Simulation summary

Crystal  Space group  Method  Result  measured
Ce3Ga3Ge2O10S3  P-62c  RPBE  a 10.349 Å; c lattice constant 7.531 Å  -
tetragonal Ga$_{3}$Nb$_{5}$  I4/mcm  B3LYP  a 10.414 Å; c lattice constant 5.094 Å  a = 10.306, c = 5.07 Å (W5Si3 type)
monoclinic CuBaB$_{2}$O$_{5}$  C2  PBE  a 6.486 Å; cell length b 9.243 Å; c lattice constant 4.140 Å; β angle 96.66 deg  a = 6.485, b = 9.165, c = 3.971 Å (on the paper's own axes)
monoclinic Li$_{6}$Rb$_{5}$B$_{11}$O$_{22}$  C2  PBE+D3  a 11.672 Å; cell length b 7.122 Å; c lattice constant 13.774 Å; β angle 107.05 deg  -